Simulation summary

w-AlN, Hg-for-Al substitution / the study of a defect (r²SCAN, against HSE06's band edges) / defect's formation energy in mid-gap, under the growth that favours it 4.51 eV
YGe3 [Cmcm], (131) surface / DFT-r2SCAN / adsorption energy of whole N2 in r2SCAN -0.42 eV
Co7Pt [#225] / DFT-r2SCAN / bulk modulus 209 GPa
Ti6NbRh5 [#71], (011) facet / DFT-r2SCAN / surface energy 2.3 J/m2
Ir3Si2 [#164], interstitial P / DFT-r2SCAN (remark: with one Si atom pushed out of its site) / volume that one added P atom takes up 8.0 Å³
Zr3WN6 [#36] / DFT-r2SCAN / formation energy -1.4 eV/atom
FeNi7 [#225], interstitial Al / DFT-r2SCAN / change of the cell's net moment with one Al atom added -1.42 μB
rock-salt DyS / DFT-r2SCAN / shear modulus 50 GPa / Young's modulus 129 GPa
ordered Hf1.5Ti0.5N [#38], (001) facet / RPBE (remark: on the Ti side of (001)) / barrier to splitting gaseous N2 in RPBE 0.00 eV
BaSi2O5 [#62] / G0W0@r²SCAN / calculated band gap by G0W0 8.06 eV
K2TlGdI6 [#5] / r²SCAN+U, at the ground state's structure / estimated depth of Ce³⁺'s 5d level below the conduction band 0.73 eV
Ta6CN2 [P-31m] / DFT-r2SCAN / shear modulus 140 GPa / Young's modulus 363 GPa
MoGeAs [#12], (001) facet / DFT-r2SCAN / surface energy 1.4 J/m2
tetragonal DyNbO4 / derived from the study of a defect (r²SCAN, against HSE06's band edges), and from the study of self-trapping (r²SCAN, with the carrier's self-interaction removed) / cost of replacing a hole by a proton -1.41 eV
ordered K0.5Na0.5Cl [#166] / DFT-HSE06 / calculated least direct gap 6.38 eV
La2Ir3Ge5 [#72] / DFT-r2SCAN / bulk modulus 141 GPa
Gd2B4O9 [P-1] / an estimate of Ce³⁺'s light (PBEsol ΔSCF and a learned potential's force constants) / estimated Stokes shift of Ce³⁺ 0.30 eV / estimated width of each of Ce³⁺'s two emission bands at 300 K 226 meV
Ti4Cd2N [Fd-3m] / r²SCAN+rVV10 / shear modulus 59 GPa / Young's modulus 157 GPa
ScVSi [#129], (001) facet / r²SCAN+rVV10 / work function 2.9 eV
FeB2 [#59], (110) facet / DFT-r2SCAN / surface energy 2.5 J/m2
SnI4 [P21/c] / r²SCAN+rVV10 / volume 45 Å³/atom [experiment: SnI4 (Pa-3): volume = 46.07 Å³/atom (diffraction)]
L-LiTa3O8 / DFT-HSE06 / calculated band gap 5.3 eV
FeGaGe [#69] / DFT-r2SCAN / magnetic moment 0.0 μB/atom
TlAc4Te3 [#139] / r²SCAN+rVV10 / formation energy -1.5 eV/atom
θ-CuAl2 [I4/mcm], interstitial C / DFT-r2SCAN (remark: sensitive to the k-mesh) / binding energy of one added C atom -1.19 eV
Nb10Ge6C [#162] / DFT-r2SCAN / formation energy -0.6 eV/atom
Ta3Mo3N4 [P4mm] / DFT-r2SCAN / elongation of the equilibrium shape 1 / flatness of the equilibrium shape 1.7 / share of the equilibrium shape on its main form of face 45 % / mean surface energy of the equilibrium shape 1.984 J/m² / formation energy of a 5 nm particle -0.654 eV per atom / sphericity of the equilibrium shape 0.83
ordered GaSb0.5P0.5 [#122] / DFT-HSE06 / calculated least direct gap 1.71 eV / calculated band gap with spin-orbit coupling 1.51 eV
Mg4Ni5Sb4 [#160] / r²SCAN+rVV10 / density 6.64 g/cm³ / energy above competing phases 27 meV/atom / cohesive energy 3.68 eV/atom / states at Fermi level 0.44 per eV per atom
MgCd2ZnTe4 [#82] / r²SCAN+rVV10 / density 5.26 g/cm³ / energy above competing phases 8 meV/atom / cohesive energy 2.66 eV/atom
BiGa31O48 [#1] / r²SCANh / calculated band gap 2.7 eV
Sr3(BO3)2 [#167] / DFT-r2SCAN / formation energy -3.1 eV/atom